Calculated properties

- titanium vanadium germanide TiVGe (I4/mmm), neutral N interstitial (N_i), supercell size: 30 atoms: r2SCAN-L density of states within about 0.4 eV of the Fermi level 0.546 states/eV per atom
- HfZrTa2Te8 (P-3m1): SG4 density of states within about 0.4 eV of the Fermi level 0.487 states/eV per atom
- AlB2-type YB2: LDA (VWN) density of states within about 0.4 eV of the Fermi level 0.347 states/eV per atom
- magnesium tin zinc oxide MgSnZn2O4 (Cm), (010) surface, film 8.4 angstroms in thickness: r2SCAN (remark: doubtful: the cells may differ in a second way, such as a distortion that only some of them made, so their differences needn't come from the stated change) ionization potential 4.30 eV
- Np2NSb (R-3m), (11-20) surface, film 8.3 angstroms in thickness: PBEsol (remark: doubtful: the result may have an error that comes from the set-up or the analysis) largest spin moment on one atom 3.072 μB
- Sn3Ge9Si2 (P1), neutral missing Si atom (v_Si) (site 2 of 2), supercell size: 28 atoms: r2SCAN mean outward shift of the defect site's first shell of neighbours -0.394 Å, largest shift of a host atom 1.379 Å
- iron palladium phosphide FePdP (P4/nmm), (100) surface, film 9.0 angstroms in thickness: r2SCAN+rVV10 density of states within about 0.2 eV of the Fermi level 0.555 states/eV per atom, spin polarisation near the Fermi level -43.47 %, largest spin moment on one atom 2.472 μB
- Sn5C3Ge2 (P3m1), neutral missing Ge atom (v_Ge) (site 1 of 2), supercell size: 30 atoms: r2SCAN density of states within about 0.4 eV of the Fermi level 0.149 states/eV per atom
- post-perovskite MgGeO3 (Cmcm), Ir at the Mg position (Ir_Mg), substitution level 1/6: r2SCAN calculated widest gap near the Fermi level 1.634 eV, calculated gap between filled and empty levels 0.403 eV [measured: undoped MgGeO3 (Pbca): optical gap 5.68 eV (polycrystal, 295 K, diffuse reflectance)]
- iron silicide Fe11Si (Cmmm), (010) surface, film 11.8 angstroms in thickness: HSE06 calculated band gap 0.00 eV
- gallium oxide Ga2O3 (Pbcn), (100) surface, film 14.7 angstroms in thickness: r2SCAN electron affinity 3.85 eV [measured: Ga2O3 (C2/m): electron affinity 4 eV (single crystal, (100) face, photoemission spectroscopy)]
- intermetallic CaYPt4Sn2 (P-6m2), neutral missing Pt atom (v_Pt) (next to 1 Ca, 4 Pt, 3 Sn and 3 Y), 32-atom host supercell, chemical potentials taken from the elemental phases: mBEEF (remark: doubtful: it includes the strain energy of another functional's geometry) formation energy 1.50 eV
- TaPt2 (Pnma), (001) surface, 12.8 Å film: r2SCAN+D3(BJ) density of states within about 0.2 eV of the Fermi level 0.468 states/eV per atom
- intermetallic LaCoZn (P-62m), (10-10) surface, film 6.1 angstroms in thickness: optPBE-vdW (remark: doubtful) density of states within about 0.2 eV of the Fermi level 0.725 states/eV per atom
- yttrium aluminum oxide YAlO3, (010)-oriented film, thickness: approx. 11 Å, indexing: ordered cell: HSE06 calculated band gap 5.27 eV
- In6Se5S (P3m1), Zn at the In position (Zn_In) (site 2 of 6), substitution level 1/18: LDA (remark: doubtful) net spin moment of the cell 0.000 μB, largest spin moment on one atom 0.000 μB
- Al6PAs5 (C222), neutral missing Al atom (v_Al) (next to 4 As), 48-atom host supercell, chemical potentials taken from the elemental phases: r2SCAN formation energy 4.60 eV
- VSi2 (I4/mmm), neutral Si vacancy, 27-atom cell: OFR2 density of states within about 0.4 eV of the Fermi level 0.558 states/eV per atom
- Sb6S2Se3Te4 (P1), neutral Sb-on-S antisite (Sb_S) (site 1 of 2), 30-atom host supercell, chemical potentials taken from the elemental phases: LDA (remark: doubtful: it includes the strain energy of another functional's geometry) formation energy 1.42 eV
- EuMoO4 (I41/a): PBEsol largest spin moment on one atom 6.540 μB
- intermetallic Ca2Mg3Au2Ga (Cm): SevenNet-0 (machine-learned potential) formation energy -0.54 eV/atom
- intermetallic Pt2Al3 (P-3m1), Si at the Pt position (Si_Pt), substitution level 1/18: rev-vdW-DF2 (remark: doubtful: it includes the strain energy of another functional's geometry) substitution energy 3.41 eV
- iridium sulfide Ir2S3 (Pbcn): r2SCAN+SOC (remark: doubtful: it includes the strain energy of another functional's geometry) formation energy -0.52 eV/atom [measured: formation enthalpy -234 kJ/mol]
- InAl2B2As5 (Cm), (010) surface, film 3.8 angstroms in thickness: PBEsol surface energy 0.58 J/m2